At the HISS level, BiNbO4 (space group Cmc21) (+0.75% uniaxial strain along [010]) shows a calculated smallest valence-to-conduction band gap at the same k-point of 4.525 eV, an E(ε) − E(0) of 0.271 meV per atom and a uniaxial stress (tension positive) of 0.902 GPa. When unstrained BiNbO4 (P-1) is measured, the band gap is 3.36 eV (powder, diffuse reflectance).